DFT results

SevenNet-0 (machine-learned potential) run on CaV3O8 (C2/m) (remark: without LO-TO splitting) finished: ω_max(Γ) = 904 cm⁻¹
vdW-DF-C09 run on Mo2TaZrS8 (Pmm2), +1% biaxial strain in the (010) plane finished: calculated energy band gap = 0.00 eV
PBEsol+DMFT run on Mo2PtSe2Te4 (P-6m2) finished: largest long-lived d-shell local moment in the paramagnetic state = 0.000 μ_B, largest instantaneous d-shell magnetic moment = 1.789 μ_B, quasiparticle mass enhancement = 1.013
r²SCAN run on ScLa2Te (Cmme), on the lattice of La2BiTe finished: N(E) within ~0.4 eV of E_F = 1.399 states/eV per atom
LDA run on Na2Sb2SeS3 (C2/m) finished: calculated energy band gap = 0.82 eV
GGA-PBEsol run on Co3Au3Sn2 (Pm) finished: heat of formation = 0.11 eV per atom
HSE06+D3(BJ) run on C6H8Al2O4 (P-1), +1% uniaxial strain along [001] finished: calculated energy band gap = 3.72 eV
LDA run on OsTa3 (Pm-3n), -0.75% uniaxial strain along [110] finished: N(E) within ~0.2 eV of E_F = 0.592 states/eV per atom
GGA-PBEsol run on Hg3PbS2Se2 (Fmm2) finished: heat of formation = -0.19 eV per atom
GGA-PBEsol run on PdErO2 (R-3m) (remark: doubtful) finished: N(E) within ~0.2 eV of E_F = 1.655 states/eV per atom, Fermi-surface average of v_F = 0.849 10⁵ m/s, spin polarization P close to the Fermi level = -86.13 %
GGA-PBEsol run on cubic bismuth tetroxide finished: volume per atom = 13.5 Å^3/atom [observed: BiO2 (P21/m): volume 23.80 Å³/atom (298 K, diffraction)]
GGA-PBEsol run on Al2V3C2N3 (R3m), -3% biaxial strain in the (10-10) plane finished: N(E) within ~0.2 eV of E_F = 0.364 states/eV per atom, energy difference ΔE with respect to the unstrained lattice = 33.33 meV per atom, average of the two in-plane principal stresses (tension taken as positive) = -21.46 GPa
N12 run on Ni2PtCoSi5 (Imm2) finished: N(E) within ~0.2 eV of E_F = 0.386 states/eV per atom
GGA-PBEsol run on Hf3Pt (Pm-3n) (remark: without LO-TO splitting) finished: ω_max(Γ) = 207 cm⁻¹
RPA@r2SCAN run on gallium bismuthide (GaBi) (Pm-3m) finished: heat of formation = 0.17 eV per atom
EAM (force field) run on Al2Co3Ti2 (R3m) (remark: doubtful: it relaxed to a cell whose proportions differ from the given one's by over 8%) finished: bulk modulus = 114 GPa
r²SCAN run on Ti3SnPb2O9 (P4/mmm), at 6 GPa finished: volume per atom = 11.8 Å^3/atom
GGA-PBEsol run on CaYLi2Pb2 (P-3m1), on the lattice of CaYLi2Sn2 finished: N(E) within ~0.2 eV of E_F = 0.453 states/eV per atom
LDA run on AlRh2W (P4/mmm), -1% biaxial strain in the (100) plane finished: volume per atom = 13.4 Å^3/atom
r²SCAN run on Yb3InC (Pm-3m) (remark: doubtful: two programs disagree under PBEsol) finished: N(E) within ~0.2 eV of E_F = 1.391 states/eV per atom
r²SCAN run on ZrAl2PbO6 (R32) finished: calculated energy band gap = 2.43 eV
GGA-PBEsol run on NbLaP2 (R-3m) finished: C13 = 95.27 GPa, C33 = 199.2 GPa, C44 = 107.1 GPa, Poisson's ratio (Hill) = 0.269, longitudinal wave velocity of the polycrystalline aggregate = 5.894 km s⁻¹, transverse elastic wave velocity in the polycrystal = 3.313 km s⁻¹
r²SCAN run on HgCdZn3SeTe4 (Pm), +3% uniaxial strain along [010] finished: volume per atom = 30.3 Å^3/atom
MACE-MPA-0 (machine-learned potential) run on RhLiSe2 (R-3m) finished: C44 = 12.65 GPa, Poisson's ratio (Hill) = 0.328, longitudinal wave velocity of the polycrystalline aggregate = 3.662 km s⁻¹, transverse elastic wave velocity in the polycrystal = 1.853 km s⁻¹, elastic-constant Debye temperature T_D = 232.6 K
GGA-PBEsol run on Pd3In2Sn3 (R-3m), at 5 GPa finished: volume per atom = 19.0 Å^3/atom
r²SCAN run on AuSbSe (C2/m), at 2 GPa finished: N(E) within ~0.2 eV of E_F = 0.225 states/eV per atom
r²SCAN run on Ni2CoTi (P4/mmm) finished: C12 = 162.3 GPa, C13 = 152.1 GPa, C33 = 320.6 GPa, C44 = 146.1 GPa, largest on-site spin moment = 0.922 μ_B, Poisson's ratio (Hill) = 0.268
GGA-PBEsol run on InCuSrS3 (Cmcm) finished: volume per atom = 20.2 Å^3/atom
LDA run on AlRuNbMg (F-43m) finished: lowest ω_opt(Γ) (< 0 if imaginary) = 192.6 cm⁻¹
GGA-PBEsol run on NaKRbAs (P63mc) finished: C33 = 21.97 GPa, C44 = 9.17 GPa, median ħω of optical transitions = 2.323 eV, Poisson's ratio (Hill) = 0.248, longitudinal wave velocity of the polycrystalline aggregate = 3.214 km s⁻¹, transverse elastic wave velocity in the polycrystal = 1.860 km s⁻¹
LDA run on Mg3Cd3S2Te4 (Pm) finished: calculated energy band gap = 0.63 eV
LDA run on ordered Ge0.875Si0.125 (P-4m2), +1% uniaxial strain along [100] finished: energy difference ΔE with respect to the unstrained lattice = 0.899 meV per atom, uniaxial stress σ (positive in tension) = 1.295 GPa